tetragonal Pb2MgTeO6 (P4/mmm), P4/mmm-ordered, unlike-pair fraction 67%; PET-OMat-S (machine-learned potential); volume 13.4 Å³ per atom [experimental value: Pb2MgTeO6 (Fm-3m): volume 12.79 Å³/atom (diffraction)]
CaC2-type LuC2 (I4/mmm); MACE-MPA-0 (machine-learned potential); volume 12.7 Å³ per atom
tetragonal Fe10Sr4NaP10 (I4/m); GGA-PBE; volume 16.4 Å³ per atom
orthorhombic B4N3Sb (Imm2); PBE+D3(BJ); volume 13.3 Å³ per atom
CdSnO3 (C2/m), -0.8% biaxial strain in the (100) plane; MACE-MPA-0 (machine-learned potential); volume 14.0 Å³ per atom
MgZn5O6 (P3m1); GGA-PBE; volume 12.3 Å³ per atom
monoclinic SnCuAg2 (Pm), +1.2% (001) biaxial strain; r²SCAN; volume 17.4 Å³ per atom
rhombohedral scandium aluminate (R3m), +1% [11-20] uniaxial strain; PET-MAD-S 1.6 (machine-learned potential); volume 10.4 Å³ per atom [experimental value: unstrained ScAlO3 (Pnma): volume 9.30 Å³/atom (293 K, diffraction)]
cristobalite-type BPO4 (I-4), -0.8% biaxial strain in the (001) plane; GGA-PBEsol; volume 10.6 Å³ per atom [experimental value: unstrained BPO4 (I-4): volume 10.38 Å³/atom (diffraction)]
rhombohedral Si6C (R3m); Tersoff (force field); volume 16.9 Å³ per atom
Ta2GaAl (Pmmm), -1.5% biaxial strain in the (001) plane; SevenNet-0 (machine-learned potential) (remark: doubtful: it relaxed to a cell whose proportions differ from the given one's by over 8%); volume 16.5 Å³ per atom
monoclinic MoW2Ge3Si3 (Cm), +1.5% [001] uniaxial strain; GGA-PBEsol; volume 14.3 Å³ per atom
hexagonal molybdenum mononitride (P6_3/mmc); r2SCAN+D3(BJ); volume 9.9 Å³ per atom [experimental value: MoN (P63mc): volume 10.01 Å³/atom (diffraction)]
rhombohedral TiSiC2 (R3m), +2% [0001] uniaxial strain; PET-OMat-S (machine-learned potential); volume 12.1 Å³ per atom
hexagonal niobium phosphide (P6_3/mmc); GGA-PBEsol; volume 18.9 Å³ per atom
α-GaAsO4 (P3121), -1.5% biaxial strain in the (11-20) plane; GGA-PBE; volume 14.4 Å³ per atom [experimental value: unstrained GaAsO4 (P3121): volume 13.63 Å³/atom (293 K, diffraction)]
monoclinic HgMg5STe2Se3 (Cm), +2.4% (100) biaxial strain; PET-MAD-S 1.6 (machine-learned potential); volume 29.1 Å³ per atom
trigonal Pb3SSeTe (P3m1); PET-OMat-S (machine-learned potential); volume 30.7 Å³ per atom
hexagonal rubidium fluoride (P6_3/mmc); WC; volume 26.9 Å³ per atom [experimental value: RbF (Fm-3m): volume 22.43 Å³/atom (diffraction)]
orthorhombic MgGeO2 (Cmc2_1); rev-vdW-DF2; volume 12.0 Å³ per atom
orthorhombic ordered Hf0.5Zr0.5Si (Pmc2_1); SevenNet-l3i5 (machine-learned potential); volume 17.5 Å³ per atom
HgZnTe2 (R3m); Stillinger-Weber (force field); volume 30.9 Å³ per atom
orthorhombic SnGe2SeTe2 (Imm2); MACE-MPA-0 (machine-learned potential); volume 28.5 Å³ per atom
orthorhombic ordered W0.25Mo0.75N (Imm2), -1.2% [001] uniaxial strain; PET-MAD-S 1.6 (machine-learned potential); volume 10.0 Å³ per atom
layered hexagonal scandium nitride; GGA-PBE; volume 13.5 Å³ per atom [experimental value: ScN (Fm-3m): volume 10.94 Å³/atom (diffraction)]
geversite (platinum diantimonide), +3% (001) biaxial strain; GGA-PBE; volume 24.5 Å³ per atom [experimental value: unstrained PtSb2 (Pa-3): volume 22.28 Å³/atom (diffraction)]
CdSnAs2 (P-4m2); PET-OMat-S (machine-learned potential); volume 29.6 Å³ per atom
NbSTe (R3m); rVV10; volume 24.1 Å³ per atom
rhombohedral MoSi7C8 (R3m), at 6 GPa; PET-OMAD-S (machine-learned potential); volume 10.3 Å³ per atom
trigonal Pt2ZrSe6 (P-3m1); GFN1-xTB (tight binding) (remark: doubtful: it relaxed to a cell whose proportions differ from the given one's by over 8%); volume 20.2 Å³ per atom
trigonal Ge5Si2C (P3m1), +1.5% [11-20] uniaxial strain; DFT-LDA; volume 18.7 Å³ per atom
sulvanite-type copper tantalum selenide (P-43m); GGA-PBEsol; volume 21.9 Å³ per atom